DFT results

Cu3TeF8 (space group #21)
functional: DFT-PBEsol
density: 4.314 g/cm³
mean distance to the nearest neighbour: 2.044 Å
lattice constant a: 5.559 Å
lattice constant b: 9.892 Å
lattice constant c: 6.584 Å
mean distance from the Cu site to its 6 nearest neighbours: 2.192 Å

Rb2TaSBr5 (space group I4mm)
functional: DFT-HSE06
density: 4.247 g/cm³
mean distance to the nearest neighbour: 2.761 Å
lattice constant a: 7.460 Å
lattice constant c: 11.01 Å
mean distance from the Rb site to its 12 nearest neighbours: 3.789 Å

Au2CdSiSe4 (space group #121)
functional: DFT-PBEsol
density: 7.111 g/cm³
mean distance to the nearest neighbour: 2.427 Å
lattice constant a: 5.868 Å
lattice constant c: 11.54 Å
mean distance from the Au site to its 4 nearest neighbours: 2.567 Å

erbium phosphide (space group #225), +3.6% biaxial strain in the (110) plane
functional: DFT-PBEsol
remark: not the ground state
density: 7.333 g/cm³
mean distance to the nearest neighbour: 2.795 Å
shortest distance from Er to its first shell of neighbours: 2.795 Å
longest distance from Er to its first shell of neighbours: 2.878 Å
strain normal to the (110) plane: -2.407 %
measured: unstrained ErP (Fm-3m): density 7.472 g/cm³ (X-ray)

PdFe15 (space group #221)
functional: DFT-PBEsol
density: 8.570 g/cm³
mean distance to the nearest neighbour: 2.432 Å
lattice constant a: 5.677 Å
mean distance from the Pd site to its 8 nearest neighbours: 2.511 Å

BaCa2Cu2Ga2 (space group R-3m)
functional: DFT-r2SCAN
density: 4.283 g/cm³
mean distance to the nearest neighbour: 2.816 Å
lattice constant a: 4.378 Å
lattice constant c: 33.92 Å
mean distance from the Cu site to its 3 nearest neighbours: 2.528 Å

CrAs3Se6S2 (space group #12)
functional: r2SCAN+rVV10
density: 5.122 g/cm³
mean distance to the nearest neighbour: 2.477 Å
lattice constant a: 12.27 Å
lattice constant b: 7.159 Å
lattice constant c: 7.313 Å
β of the conventional cell: 124.7 °

LiGe2P3 (space group #8)
functional: DFT-r2SCAN
density: 3.366 g/cm³
mean distance to the nearest neighbour: 2.308 Å
lattice constant a: 6.636 Å
lattice constant b: 11.57 Å
lattice constant c: 6.678 Å
β of the conventional cell: 109.4 °

ZnAl4Sb4S (space group #160)
functional: DFT-HSE06
density: 4.155 g/cm³
mean distance to the nearest neighbour: 2.562 Å
lattice constant a: 4.298 Å
lattice constant c: 51.88 Å
mean distance from the Sb site to its 4 nearest neighbours: 2.647 Å

Ba2Ca2LiZn (space group #38)
functional: DFT-PBEsol
density: 3.101 g/cm³
lattice constant a: 4.522 Å
lattice constant b: 4.394 Å

SnSiP2 (space group #122)
functional: DFT-r2SCAN
density: 3.998 g/cm³
mean distance to the nearest neighbour: 2.400 Å
lattice constant a: 6.549 Å
lattice constant c: 8.087 Å
mean distance from the Sn site to its 4 nearest neighbours: 2.857 Å

Li2MgF4 (space group #65)
functional: DFT-HSE06
density: 2.634 g/cm³
mean distance to the nearest neighbour: 1.988 Å
lattice constant a: 5.747 Å
lattice constant b: 8.446 Å
lattice constant c: 2.966 Å
mean distance from the F site to its first shell of neighbours: 2.043 Å

Al3BAs4 (space group #8)
functional: DFT-r2SCAN
density: 3.970 g/cm³
mean distance to the nearest neighbour: 2.276 Å
lattice constant b: 3.844 Å
lattice constant c: 6.738 Å
β of the conventional cell: 99.50 °
mean distance from the Al site to its 4 nearest neighbours: 2.438 Å

RaSrSTe (space group P2/m), Pm order with 67% unlike pairs
functional: DFT-HSE06
density: 5.286 g/cm³
mean distance to the nearest neighbour: 3.275 Å

U2Cu4Sb5 (space group I4/mmm)
functional: DFT-PBEsol
density: 9.984 g/cm³
mean distance to the nearest neighbour: 2.770 Å
lattice constant a: 4.296 Å
lattice constant c: 24.14 Å
mean distance from the Sb site to its first shell of neighbours: 2.873 Å

B20 MnSi (space group P213), -0.5% biaxial strain in the (110) plane
functional: DFT-PBEsol
density: 6.163 g/cm³
mean distance to the nearest neighbour: 2.263 Å
shortest distance from Si to its first shell of neighbours: 2.258 Å
longest distance from Si to its first shell of neighbours: 2.779 Å
strain normal to the (110) plane: 0.284 %
measured: unstrained MnSi (cubic, P213): density 5.9 g/cm³

Mn5Ga2Ge (space group #119)
functional: DFT-PBEsol
remark: not the ground state
density: 8.291 g/cm³
mean distance to the nearest neighbour: 2.541 Å
lattice constant a: 3.713 Å
lattice constant c: 14.14 Å
mean distance from the Ge site to its 12 nearest neighbours: 2.575 Å

Au4Si3Sb (space group #139)
functional: DFT-r2SCAN
density: 10.76 g/cm³
mean distance to the nearest neighbour: 2.585 Å
lattice constant a: 5.382 Å
lattice constant c: 10.60 Å
mean distance from the Si site to its 6 nearest neighbours: 2.659 Å

Ta3TiMn8In4 (space group #221)
functional: DFT-PBEsol
density: 10.78 g/cm³
mean distance to the nearest neighbour: 2.651 Å
lattice constant a: 6.122 Å
mean distance from the In site to its 8 nearest neighbours: 2.651 Å

Sn4Cd4SeSTe6 (space group P-1)
functional: DFT-r2SCAN
density: 6.551 g/cm³
mean distance to the nearest neighbour: 2.967 Å
lattice constant a: 7.431 Å
lattice constant b: 8.633 Å
lattice constant c: 8.672 Å
mean distance from the Cd site to its 6 nearest neighbours: 3.039 Å

In2Al3As4Sb (space group #44)
functional: DFT-r2SCAN
density: 4.642 g/cm³
mean distance to the nearest neighbour: 2.531 Å
lattice constant a: 4.190 Å
lattice constant b: 4.208 Å
lattice constant c: 29.70 Å
mean distance from the In site to its 4 nearest neighbours: 2.666 Å

Ag4CuAuNb2Te8 (space group #119)
functional: DFT-r2SCAN
density: 6.262 g/cm³
mean distance to the nearest neighbour: 2.677 Å
lattice constant a: 9.057 Å
lattice constant c: 12.27 Å
mean distance from the Nb site to its 4 nearest neighbours: 2.695 Å

SrCd2Bi2 (space group #164)
functional: DFT-r2SCAN
density: 7.410 g/cm³
mean distance to the nearest neighbour: 3.070 Å
lattice constant a: 4.864 Å
lattice constant c: 7.989 Å
mean distance from the Bi site to its 7 nearest neighbours: 3.183 Å

potassium hexahydridosilicate (space group #225)
functional: DFT-HSE06
density: 1.566 g/cm³
mean distance to the nearest neighbour: 1.866 Å
lattice constant a: 7.810 Å
mean distance from the K site to its 12 nearest neighbours: 2.783 Å
measured: a = 7.843 Å (powder X-ray diffraction)